Computed values

[PBE+U] copper(II) oxide, (101)-oriented film, ~8 Å thick: computed Eg = 0.00 eV
[GGA-PBE] PtCuAl4 intermetallic (I422, #97), (1 0 0) surface plane, 12.2 Å thin film: E_vac − EF = 4.07 eV
[PBE0] ordered Sn0.125Si0.375Ge0.5 (P1, #1), C at the Ge position (C_Ge) (site 1 of 4), site fraction 1/16: computed largest eigenvalue gap in the neighborhood of the Fermi level = 1.157 eV, computed gap between the highest occupied and lowest unoccupied levels = 1.157 eV
[r2SCAN+D3(BJ)] α-beryllium chloride (Ibam, #72): lattice parameter along the a axis = 5.144 Å, b = 9.683 Å, c-axis length = 5.201 Å, theoretical density = 2.049 g cm⁻³, mean NN distance = 2.026 Å, average distance from Cl to its 2 nearest neighbors = 2.026 Å [experiment: a = 5.285, b = 9.807, c = 5.227 Å (diffraction, on the paper's own axes), density 1.9 g/cm³ (orthorhombic)]